Computed values

Calculations on Mg2SrN2 (space group P-3m1, trigonal) (-1.6% uniaxial deformation along [11-20]) with DFT (LDA) yield a calculated minimum direct band gap of 1.845 eV. Experiment gives GaInP2 (alloy, F-43m) a band gap of 1.9 eV (295 K). Calculations on CuAu-ordered GaInP2 with DFT (LDA) yield a calculated minimum direct band gap of 0.927 eV. As measured, CdTe (cubic, F-43m) at ambient pressure has a band gap of 1.44 eV (direct). With HSE03, we obtain for zinc-blende CdTe (space group F-43m) (at 3 GPa) a calculated minimum direct band gap of 1.486 eV. When unstrained CdS (sphalerite, F-43m) is measured, the band gap is 2.42 eV (298 K). Calculations on zinc-blende cadmium sulphide ((111) in-plane biaxial strain of -2.25%, no out-of-plane cell relaxation) with HSE06@PBE yield a calculated minimum direct band gap of 2.097 eV. Experimentally, SrSe (Fm-3m) has a smallest direct gap of 4.47 eV (single crystal, optical spectra). Calculations on rock-salt SrSe (space group Fm-3m) with PBE+SOC yield a calculated minimum direct band gap of 2.607 eV. With DFT-PBEsol, we obtain for rock-salt sodium hydride (at 3 GPa) a calculated minimum direct band gap of 4.725 eV. In experiments on ZnTe (P63mc), the band gap is 2.3 eV (nanostructure, micro-photoluminescence of single nanowires at room temperature). Calculations on wurtzite zinc telluride ((0001) in-plane biaxial strain of -3.6%, no out-of-plane cell relaxation) with WC yield a calculated minimum direct band gap of 1.398 eV. With GW (G₀W₀@PBE), we obtain for AlScN2 (space group P-4m2, tetragonal) (in the GaAlN2 lattice) a calculated minimum direct band gap of 4.229 eV.